GGA-PBE gives ordered CsCaBr$_{1.5}$Cl$_{1.5}$ in P$\bar{3}$m1 (2/2 superlattice) a mass per unit volume of 3.052 g/cc, a mean distance to the closest neighbouring atom of 3.031 angstrom, a lattice parameter a of 7.824 angstrom, a lattice constant c of 14.20 angstrom, a mean separation ⟨d⟩ between bromine and its 2 closest neighbors of 2.896 angstrom and a mean separation ⟨d⟩ between chlorine and its 2 closest neighbors of 2.747 angstrom.
HSE06@PBE gives a 2D form of GaSe (gallium selenide) (double layer, interlayer rotation 180°, Se at the Ga top site) a calculated band-gap energy of 2.26 eV.
DFT-LDA gives a 2D form of SnS$_2$ (tin disulfide) (2L, θ = 0°, S aligned over a deeper S atom) an E$_{vac}$ − E$_{VBM}$ of 6.77 eV.
DFT-LDA predicts that a 2D form of NiClBr (double layer, interlayer rotation 180°, Cl–Cl eclipsed across the interface) has a magnetic moment per atom of 0.67 μB per atom.
vdW-DF-C09 predicts that a 2D form of CrPCl has a highest spin moment of any atom of 2.451 μB.
GGA-PBEsol predicts that W3Mo in P2/m has a calculated band-gap energy of 0.00 eV.
r2SCAN+rVV10 gives AlMgAg$_4$Sc$_2$ in P4/mmm (1/1 superlattice) a DOS near E$_F$ (about ±0.4 eV) of 0.472 states/eV per atom.
r2SCAN meta-GGA gives Os in P63/mmc a ρ$_{0λ}$ along c of 4.344 10⁻¹⁶ Ω m².
MACE-MPA-0 (machine-learned potential) gives ordered Sr$_{0.5}$Ba$_{0.5}$HfO$_3$ in P4/mmm a V/N of 14.5 Å³ per atom.
PBE+D3(BJ) gives ZrTiSe2S2 in P3m1 (4 + 4 superlattice) a DOS near E$_F$ (about ±0.4 eV) of 0.237 states/eV per atom, a Voigt–Reuss–Hill shear modulus of 28.86 GPa, a Hill-averaged Young's modulus of 69.49 GPa and a Hill-averaged Poisson ratio of 0.204.
r2SCAN meta-GGA predicts that Y$_2$AuAgO$_4$ in P$\bar{6}$m2 has a calculated band-gap energy of 2.82 eV.
WC gives HfWC in P3m1 a DOS near E$_F$ (about ±0.4 eV) of 0.442 states/eV per atom.
MACE-MPA-0 (machine-learned potential) gives MnP-type palladium monogermanide in Pnma a V/N of 16.5 Å³ per atom. Measurements on it find a volume of 15.75 Å³/atom (diffraction).
GGA-PBE predicts that ZnCdC2O6 in R-3 (1 + 1 superlattice) (remark: doubtful: it includes the strain energy of another functional's geometry) has a formation energy of -1.40 eV atom⁻¹.
GGA-PBE predicts that RuAlBi$_2$O$_6$ in R3 (2/2 superlattice) has a highest spin moment of any atom of 0.827 μB.
WC predicts that TiGeSi in F222 has a DOS near E$_F$ (about ±0.4 eV) of 0.369 states/eV per atom.
r2SCAN meta-GGA gives TcNi in P4/mmm (1 + 1 superlattice) a ρ$_{0λ}$ along c of 4.960 10⁻¹⁶ Ω m².
PBE+D3(BJ) gives a sheet of BeSiCS (two layers, parallel, S over S) a lattice parameter a of 3.207 angstrom, a mean distance to the closest neighbouring atom of 1.890 angstrom, a thickness between the outermost atoms of 9.204 angstrom and a center-to-center interlayer distance of 6.059 angstrom.
HSE06@PBE predicts that a 2D form of ordered InSe$_{0.5}$S$_{0.5}$ (remark: doubtful) has an E$_{vac}$ − E$_{VBM}$ of 6.80 eV.
rev-vdW-DF2 gives a 2D form of ZrS$_2$ (zirconium disulfide) (parallel-stacked bilayer, S on top of S) an E$_{vac}$ − E$_{VBM}$ of 6.54 eV.
WC gives tetragonal BaNi2As2 in I4/mmm a DOS near E$_F$ (about ±0.4 eV) of 0.765 states/eV per atom.
HSE06@PBE predicts that a sheet of Sb2SeTe2 (two layers, turned 180°, Te over Se) has a calculated band-gap energy of 0.66 eV.
BLYP gives ordered KTa$_{0.5}$Nb$_{0.5}$O$_3$ in R3m a formation energy of -2.82 eV atom⁻¹.
GGA-PBEsol gives LiAsSe$_2$ in Cm a V/N of 20.6 Å³ per atom. Measurements on LiAsSe2 (Cc) find a volume of 21.74 Å³/atom (100 K, diffraction).